Calculations on ordered SnS₁.₅Se₀.₅ in #156 (+0.75% equibiaxial strain in (0001)) with PBE+D3(BJ) yield a unit cell dimension a of 3.741 Å, a unit-cell parameter c of 23.33 Å, a ρ of 4.847 g cm⁻³, a mean NN distance of 2.622 Å, a shortest bond length from Se to its first coordination sphere of 2.699 Å and a longest Se bond length in the first coordination shell of 2.702 Å.
Calculations on L21 SnFeRu₂ (+1.2% equibiaxial strain in (001)) with SevenNet-l3i5 (machine-learned potential) yield an elastic strain energy of 1.625 meV atom⁻¹ and an average in-plane stress (σxx + σyy)/2 (tensile > 0) of 1.482 GPa.
With PBE+U, we obtain for Mn₂CdSiO₅ in #129 a unit cell dimension a of 6.764 Å and a unit-cell parameter c of 4.919 Å.
With DFT (PBEsol), we obtain for ordered In₀.₄Sc₀.₂Al₀.₄N in #160 a computed Eg (direct) of 1.151 eV.
Calculations on strontium rhenium hydride (SrReH₉) in #194 with DFT (r2SCAN) yield a computed Eg (direct) of 4.140 eV.
Calculations on Ti₂N₂O in #36 with DFT (PBE) yield a lowest zone-center optical phonon frequency (negative if imaginary) of 113.0 1/cm, a ⟨ε∞⟩ of 5.993 and a n∞ (orientational average) of 2.448.
Calculations on cobalt selenide (CoSe) in #194 (at a pressure of 2 GPa) with DFT (PBEsol) yield an atomic volume of 13.8 Å3/atom. As measured, CoSe (P63/mmc) at ambient pressure has a volume of 15.12 Å³/atom (diffraction).
With PBE+U, we obtain for potassium lead vanadium oxide (KPbVO₄) in #62 a maximum spin magnetic moment on a single atom of 0.000 Bohr magnetons.
With MACE-MPA-0 (machine-learned potential), we obtain for Mo₃NbC₂N₂ in #156 (uniaxial strain ε = +0.8% along [112̄0]) an elastic strain energy of 0.860 meV atom⁻¹ and a longitudinal stress in uniaxial tension (+) or compression (−) of 3.281 GPa.
With PET-OMAD-S (machine-learned potential), we obtain for hafnium tungsten carbide (HfWC₂) in #123 an atomic volume of 11.1 Å3/atom.
With r2SCAN+D3(BJ), we obtain for LiAuCl2 in R-3m a hole effective mass mh* harmonically averaged over directions of 0.891 mₑ.
With DFT (r2SCAN), we obtain for AsI₃ in #148 (at a pressure of 1 GPa) an electron effective mass m* of 0.50 mₑ.
With EAM (force field), we obtain for NiCu2Al in F-43m (at 6 GPa) a lowest zone-center optical phonon frequency (negative if imaginary) of 187.7 1/cm.
Calculations on tin lanthanum titanium oxide (SnLa₂TiO₆) in #148 with MACE-MPA-0 (machine-learned potential) yield a compression modulus of 98 GPa.
With MACE-MPA-0 (machine-learned potential), we obtain for In2AlGaO6 in Cm (-0.75% biaxial strain in the (001) plane) an atomic volume of 12.4 Å3/atom.
Calculations on FeCo₉ intermetallic in #38 (at a pressure of 6 GPa) with PET-OMat-S (machine-learned potential) yield an atomic volume of 9.8 Å3/atom.
Calculations on FeAu₇ intermetallic in #139 (uniaxial strain ε = -2% along [110]) with DFT (PBEsol) yield a mean lateral strain ε_lat of 0.930 %.
Calculations on ε-FeSi in P213 with SevenNet-l3i5 (machine-learned potential) yield an atomic volume of 11.0 Å3/atom.
With DFT (PBE), we obtain for In3Sc3B2N8 in P3m1 an electron effective mass m* of 0.19 mₑ.
Calculations on Sn₂CS₂ in #139 with PBE+D3(BJ) yield a density of states within about 0.2 eV of the Fermi energy of 0.282 states/eV per atom.
With HSEsol, we obtain for Y₂Te₂S in #166 a computed energy gap of 0.64 eV.
Calculations on ordered Sn₀.₄Si₀.₆C in #160 (cell parameters taken from Ge₂Si₃C₅) with optB88-vdW yield a density of states within about 0.2 eV of the Fermi energy of 0.135 states/eV per atom.
With DFT (PBEsol), we obtain for wurtzite CdSe in #186 (+0.8% equibiaxial strain in (0001)) an out-of-plane strain normal to (0001) of -0.732 %.
Calculations on ordered Al₀.₂₅In₀.₅Ga₀.₂₅As in #111 with HSE06@PBE yield a computed energy gap of 0.97 eV.
Calculations on rock-salt NaF in Fm-3m with DFT (PBE) yield an atomic volume of 13.1 Å3/atom. When NaF (Fm-3m) is measured, the volume is 12.44 Å³/atom (303 K, diffraction).
Calculations on platinum gold aluminum phosphide (Pt₁₀AuAlP₂) in #47 (+2.25% equibiaxial strain in (001)) with DFT (PBE) yield a longest Au bond length in the first coordination shell of 2.913 Å and an out-of-plane strain normal to (001) of -3.121 %.
With HSE06@PBE, we obtain for Pb₂SnSeTe₂ in #44 a computed Eg (direct) of 0.967 eV.
With DFT (PBEsol), we obtain for AlTi₆SiC₄ in #187 (remark: doubtful: it includes the strain energy of another functional's geometry) an E_form of -0.90 eV per atom.
Calculations on ordered In₀.₅Ga₀.₅Te in #186 with RPBE+D3 yield an atomic volume of 34.0 Å3/atom.
With DFT (PBEsol), we obtain for cesium barium bromide (Cs₄BaBr₆) in #167 (uniaxial strain ε = +3.6% along [112̄0]) an elastic strain energy of 2.504 meV atom⁻¹ and a longitudinal stress in uniaxial tension (+) or compression (−) of 0.526 GPa.
With DFT (PBE), we obtain for CoRh intermetallic in #123 (at a pressure of 12 GPa) a density of states within about 0.2 eV of the Fermi energy of 1.174 states/eV per atom, a spin polarization P close to the Fermi level of -28.74 % and a maximum spin magnetic moment on a single atom of 1.792 Bohr magnetons.
Calculations on cesium manganese fluoride (CsMnF₄) in #85 with PBE+U yield an E_form of -2.97 eV per atom.